orthorhombic GeHfO$_4$ (Cmmm), -1.6% [001] uniaxial strain / DFT-PBE / cell parameter a: 6.639 Å / lattice parameter b: 6.736 Å / cell parameter along the c axis: 3.029 Å / ρ: 7.725 g/cm3 / average distance from each atom to its closest neighbor: 1.959 Å / minimum distance from Hf to its nearest neighbors: 2.057 Å
SrHf5 (P2/m) / DFT-PBEsol / E$_f$: 0.4 eV atom⁻¹
cubic Cu$_2$O (Fm$\bar{3}$m) / PBEsol+D3(BJ) / atomic volume: 11 Å^3/atom [lab value: Cu2O (Pn-3m): volume = 12.96 Å³/atom (diffraction)]
ScBiAl2O6 (P-3m1) / mBJ / m$_h$* (harmonic average over directions): 1.753 m0
zinc-blende GaSb (F-43m) / r²SCAN+SOC (remark: without LO-TO splitting) / highest-frequency Γ mode without LO–TO splitting: 223 cm⁻¹ [lab value: highest zone-centre phonon = 226 cm⁻¹ (by Raman scattering, on a bulk sample)]
RuBi2FeO6 (R3) / DFT-PBEsol / calculated bandgap: 0.0 eV
monoclinic Nb$_3$AsP$_2$ (Cm) / DFT-r2SCAN / minimum distance from P to its nearest neighbors: 2.517 Å / longest P–neighbour distance in the first coordination sphere: 2.566 Å
ordered W$_{0.5}$Mo$_{0.5}$S$_{0.25}$Te$_{1.75}$, sheet / DFT (LDA) / density of states within about 0.2 eV of the Fermi energy: 0.269 states/eV per atom
GaAsP2, sheet, +1.5% uniaxial strain along a shortest lattice vector, other dimensions held / DFT-PBE / average distance from each atom to its closest neighbor: 2.349 Å / thickness t measured between outermost atomic centres: 5.202 Å / minimum distance from P to its nearest neighbors: 2.307 Å / longest P–neighbour distance in the first coordination sphere: 2.451 Å
hexagonal ScMn$_6$Sn$_6$ (P6/mmm) / DFT-PBE / ρ: 7.967 g/cm3 / average distance from each atom to its closest neighbor: 2.742 Å / cell parameter a: 5.407 Å / cell parameter along the c axis: 8.948 Å / ⟨d$_{NN}$⟩ (Sc site, 20-fold coordination): 3.327 Å [lab value: a = 5.489, c = 8.989 Å]
tetragonal RuCu (P4/mmm) / DFT-PBE / bulk modulus: 208 GPa
orthorhombic In$_2$AlN$_3$ (Immm) / DFT (LDA) / m$_h$* (harmonic average over directions): 0.507 m0